rhombohedral Cd5Se3Te2 (R3m) (+0.75% uniaxial strain parallel to [0001]) was studied in PBEsol, where its lowest zone-center optical phonon frequency (negative if imaginary) equals 21.01 cm^-1.

monoclinic Mg3PBr3 (Pm) (in the Mg3PCl3 lattice) was studied in HSE03, where its calculated electronic band gap equals 2.69 eV.

Within r²SCAN, AgNiSn (P4/nmm) is found to have a calculated electronic band gap of 0.00 eV.

Rh2PdAl (P4/mmm) was studied in PBEsol, where its θD from the mean sound velocity equals 404.2 K.

orthorhombic ZrTiB4 (Immm) was studied in r²SCAN, where its ΔEf equals -1.05 eV per atom.

Within r²SCAN, CaHgBr2 (R-3m) is found to have a lowest zone-center optical phonon frequency (negative if imaginary) of 15.95 cm^-1, an orientationally averaged electronic relative permittivity εr,∞ of 3.266, a n∞ (orientational average) of 1.807 and an optical anisotropy Δn (ne − no) of -0.061.

rhombohedral CaLa2SnO6 (R3) was studied in PBEsol (remark: without LO-TO splitting), where its highest phonon wavenumber at q = 0 (without LO–TO splitting) equals 611 cm^-1.

rhombohedral Sc3In3YN7 (R3m) was studied in r2SCAN+rVV10, where its calculated electronic band gap equals 1.71 eV.

monoclinic BaSr4O5 (C2/m) was studied in r²SCAN (remark: without LO-TO splitting), where its highest phonon wavenumber at q = 0 (without LO–TO splitting) equals 411 cm^-1.

Within r2SCAN+SOC, orthorhombic TaWN2 (Cmc21) is found to have a density of electronic states g(E) within roughly 0.2 eV on either side of the Fermi level of 0.402 states/eV per atom.

W2Mo4C5Si (P3m1) was studied in r²SCAN, where its unit cell dimension a equals 2.929 Å, its lattice constant c equals 17.87 Å, its volumetric mass density equals 10.50 g/cm3 and its ⟨dNN⟩ equals 2.221 Å.

tetragonal calcium tetrafluoroberyllate (I41/a) was studied in SevenNet-0 (machine-learned potential), where its c44 equals 35.81 GPa, its ν_VRH equals 0.300, its polycrystalline longitudinal elastic wave velocity vl equals 6.401 km s⁻¹, its transverse acoustic velocity vT in polycrystalline form equals 3.418 km s⁻¹ and its θD from the mean sound velocity equals 507.6 K.

hexagonal NaAlSi (P63/mmc) was studied in PBEsol, where its volume equals 22.9 Å³/atom. When NaAlSi (P4/nmm) is measured, the volume is 21.03 Å³/atom (diffraction).

Within MACE-MPA-0 (machine-learned potential), Hg7S3Te4 (Imm2) is found to have a volume of 32.6 Å³/atom.

Within LDA, ScAuCu (Cmcm) is found to have a density of electronic states g(E) within roughly 0.2 eV on either side of the Fermi level of 0.533 states/eV per atom.

Within SOGGA, tetragonal Sn4PbSe5 (I4/m) (external pressure of 8 GPa) (remark: without LO-TO splitting) is found to have a highest phonon wavenumber at q = 0 (without LO–TO splitting) of 159 cm^-1.